DFT results

According to r2SCAN, InTaNi2 in P4/mmm (on the lattice of AlTaNi2) has a calculated band gap of 0.00 eV.
At the EAM (force field) level, Al2Co3 in R-3m shows a volume of 14.0 Å³/atom.
At the PBEsol level, Zr2Hf2C3O in R-3m shows an elastic constant C33 of 402.1 GPa, an elastic constant C44 of 161.2 GPa, a Poisson's ratio (Hill average) of 0.220, a longitudinal speed of sound in a polycrystal of 6.658 km/s, a transverse speed of sound in a polycrystal of 3.991 km/s and an elastic Debye temperature of 569.3 K.
At the r2SCAN level, ordered Cs0.5Rb0.5Ag3Te2 in C2/m (-0.8% strain applied along the [001] axis) shows a mean electron mass of 0.68 m_e.
At the GLLB-SC level, O3-sodium cobalt oxide (+0.5% strain applied along the [1-100] axis) shows a calculated band gap of 2.45 eV.
At the HSE06 level, BiSc2LiO6 in R3 ((0001) biaxial strain, ε = -0.75%) shows a mean electron mass of 0.76 m_e.
At the PET-OMat-S (machine-learned potential) level, Mn2Al7 in C2/m (remark: without LO-TO splitting) shows a top optical phonon of 377 cm-1.
According to rVV10, SnF4 (tin tetrafluoride) in C2/c (pressure: 1 GPa) has a lowest optical phonon at the zone centre (negative if imaginary) of 108.6 cm⁻¹.
At the PBEsol level, LiCu2TaSeS3 in Ima2 shows an energy of formation of -0.77 eV/atom.
At the HSE06 level, PbHg2SiP4 in I-4 shows a calculated smallest direct gap of 0.627 eV and a hole mass (harmonic mean over directions) of 0.121 m_e.
At the LDA level, HgAg2GeO4 in Fmm2 shows a calculated band gap of 0.00 eV.
According to HSE06, ordered In0.5Al0.5P0.5Sb0.5 in Pmc2_1 has a calculated band gap of 1.05 eV.
According to SevenNet-0 (machine-learned potential), La5BaTe8 in I-4 has an elastic constant C44 of 13.48 GPa, a Poisson's ratio (Hill average) of 0.328, a longitudinal speed of sound in a polycrystal of 3.168 km/s, a transverse speed of sound in a polycrystal of 1.602 km/s and an elastic Debye temperature of 165.5 K.
According to MACE-MPA-0 (machine-learned potential), ordered ZrSiTe0.5Se0.25S0.25 in I4mm has a volume of 19.8 Å³/atom.
According to SevenNet-l3i5 (machine-learned potential), Ti2LaBaS5 in P4/mmm has a lowest optical phonon at the zone centre (negative if imaginary) of 44.80 cm⁻¹.
According to PBEsol, Cu3K2RbSb2 in R-3m has an elastic Debye temperature of 180.5 K.
In the lab, AgBiTe2 (P-3m1) shows a volume of 29.89 Å³/atom (diffraction). According to LDA, AgBiTe2 (silver bismuth ditelluride) in P4/mmm has a volume of 27.9 Å³/atom.
According to GFN1-xTB (tight binding), ordered Si2.5Ge1.5C in Cm (pressure: 9 GPa) has a density of states within about 0.2 eV of the Fermi level of 0.092 states/eV per atom.
As measured, PtTi (Pm-3m) has a volume of 16.26 Å³/atom (diffraction). According to HSE12, beta-PtTi has a volume of 15.7 Å³/atom.
At the r²SCAN+rVV10 level, CsFr3BrCl3 in Amm2 shows an onset of strong absorption (10 per μm) of 5.681 eV, a reflectance at 589 nm of 6.289 %, a refractive index at 589 nm of 1.669, an extinction coefficient at 589 nm of 0.000, a refractive index at 193 nm of 2.027 and an extinction coefficient at 193 nm of 0.342.
At the PBEsol level, SnPd5 in C2/m shows an energy of formation of -0.38 eV/atom.
According to MS-PBEl, ZrTiCN in R3m has a calculated band gap of 0.00 eV.
According to mBJ, Pb4Hf3O10 in I4/mmm has a mean electron mass of 0.48 m_e.
At the MACE-MPA-0 (machine-learned potential) level, Al3Pt2U in P6/mmm (remark: not the ground state) shows an elastic constant C44 of 72.88 GPa, a Poisson's ratio (Hill average) of 0.289, a longitudinal speed of sound in a polycrystal of 4.525 km/s, a transverse speed of sound in a polycrystal of 2.464 km/s and an elastic Debye temperature of 315.2 K.
At the PET-OMAD-S (machine-learned potential) level, Al2In5As3Sb4 in R3m shows a bulk modulus of 47 GPa.
According to DD-PBE0, ordered Sr0.5Ca0.5PdO3 in Amm2 has a calculated band gap of 1.58 eV.
At the HSEsol level, NiLa2Sb in Pnma (+2% uniaxial deformation along [001], cell otherwise fixed) shows a density of states within about 0.4 eV of the Fermi level of 0.609 states/eV per atom, an energy relative to the unstrained cell of 2.585 meV/atom and a uniaxial stress, positive in tension of 1.488 GPa.
According to Hartree-Fock, SrGe2Br6 in C2/m has a median energy of the optical transitions of 12.43 eV.
According to MACE-MPA-0 (machine-learned potential), Pt7Au2 in P-31m (cell parameters taken from Ru2Pt7) has a shear modulus (Hill average) of 67.48 GPa, a Young's modulus (Hill average) of 188.3 GPa, an elastic constant C11 of 412.9 GPa, an elastic constant C12 of 258.9 GPa, an elastic constant C13 of 235.4 GPa and an elastic constant C33 of 414.8 GPa.
According to r2SCAN, BeMg5S3Se3 in P3m1 has a mean electron mass of 0.25 m_e.
According to PBEsol, SnCrO2 in P6_3/mmc (90° spiral magnetic order) has a net moment of 0.00 μB/atom.
At the PET-OMAD-S (machine-learned potential) level, Ga4MoVTi in I-4m2 shows a volume of 14.9 Å³/atom.